Simulation summary

## TiBi$_2$S$_6$ (Fdd2, No. 43), (001) biaxial strain, ε = -0.75%
PBE results
distance from bismuth to the furthest atom in its first coordination sphere: 2.719 Å
perpendicular strain ε$_⊥$ along the (001) normal: 0.364 %

## LaB2 (I4/mmm), on the lattice of LaC2
SCAN results
calculated band-gap energy: 0.00 eV

## YS$_2$VO$_8$ (Aem2, No. 39)
PBE+U results
lattice constant a: 10.59 Å
lattice constant b: 7.266 Å
cell length c: 8.188 Å

## FePd (R-3m, No. 166), (0001) biaxial strain, ε = -1%
PBEsol results
magnetic moment per atom: 1.59 μ_B/atom
measured: unstrained FePd (alloy, Fm-3m): saturation moment per atom 1.685 μB (magnetic induction)

## ZrPtS$_4$ (P2/m, No. 10)
PBE+D3(BJ) results
calculated band-gap energy: 0.59 eV

## ordered W$_{0.5}$Mo$_{0.5}$ (Ama2, No. 40), +3.6% biaxial strain in (010), no Poisson relaxation
EAM (force field) results
energy relative to the unstrained structure: 83.24 meV/atom
avg. in-plane stress (+ = tension): 21.24 GPa

## Al$_3$Nb$_3$N$_8$ (Pm, No. 6)
rev-vdW-DF2 results
remark: doubtful: it includes the strain energy of another functional's geometry
formation energy from the elements: -1.13 eV/atom

## NiCoIrAl$_3$ (P4mm, No. 99)
PET-OMat-S (machine-learned potential) results
formation energy from the elements: -0.73 eV/atom

## Cu$_2$AlGaO$_4$ (P-3m1, No. 164), (0001) biaxial strain, ε = -1%
TPSS results
remark: doubtful
directionally averaged hole effective mass (harmonic mean): 3.416 m₀

## Ba2ZrSnO6 (P4/mmm), +0.5% uniaxial strain along [100]
r2SCAN results
remark: doubtful
directionally averaged hole effective mass (harmonic mean): 1.404 m₀

## PdCu5 (C2/m), +0.8% biaxial strain in the (010) plane
PBE results
distance from palladium to the furthest atom in its first coordination sphere: 2.666 Å
perpendicular strain ε$_⊥$ along the (010) normal: -0.749 %

## Mn$_5$Ni$_8$Sn$_3$ (R-3m, No. 166)
PBE results
maximum atom-resolved spin moment: 3.600 Bohr magnetons

## Zr$_2$TiPtSi$_4$ (Pm, No. 6), (001) biaxial strain, ε = +1%
PBE results
mean atomic volume: 17.0 A^3/atom

## YSc$_2$In$_2$N$_5$ (Immm, No. 71), (100) biaxial strain, ε = +1%
PBE results
calculated E$_g$ (direct): 1.160 eV

## ordered GaAs$_{0.8}$Sb$_{0.2}$ (Cm, No. 8), +1.5% uniaxial deformation along [010]
PET-OMat-S (machine-learned potential) results
energy relative to the unstrained structure: 1.528 meV/atom
longitudinal stress in uniaxial tension (+) or compression (−): 1.314 GPa

## ScInGaN3 (Imm2), +2.4% biaxial strain in the (001) plane
PBEsol results
energy relative to the unstrained structure: 7.015 meV/atom
avg. in-plane stress (+ = tension): 3.380 GPa

## W$_2$Mo$_2$SSe$_7$ (P3m1, No. 156), -2.4% biaxial strain in (0001), no Poisson relaxation
GFN1-xTB (tight binding) results
calculated E$_g$ (direct): 0.897 eV

## GeSc$_2$SeTe$_3$ (Imm2, No. 44)
r2SCAN results
mean atomic volume: 28.0 A^3/atom

## PbZrO3 (P4mm), +3.6% biaxial strain in the (100) plane
r2SCAN results
remark: doubtful
directionally averaged hole effective mass (harmonic mean): 0.625 m₀

## ordered Mg$_{0.5}$Zn$_{0.5}$Se (P6$_3$mc, No. 186), (0001) biaxial strain, ε = +2.4%
GLLB-SC results
calculated E$_g$ (direct): 2.700 eV

## La$_3$Sc$_3$Tl$_2$C$_2$ (P-4m2, No. 115)
PET-OMat-S (machine-learned potential) results
mean atomic volume: 23.8 A^3/atom

## AgCo$_2$Sn (F-43m, No. 216)
LDA results
magnetic moment per atom: 0.67 μ_B/atom

## InGa$_2$Sb$_3$As$_2$P$_4$ (P1, No. 1)
PBEsol results
density: 5.222 g/cm3
mean nearest-neighbor separation: 2.489 Å
lattice constant a: 6.399 Å
lattice constant b: 7.440 Å
cell length c: 7.470 Å
Sb-site bond length averaged over the 4 nearest neighbours: 2.653 Å

## Al$_2$BP$_3$ (C222$_1$, No. 20), chemically ordered, C2221
PET-OMAD-S (machine-learned potential) results
ΔE relative to the I-4m2 configuration: -76.18 meV/atom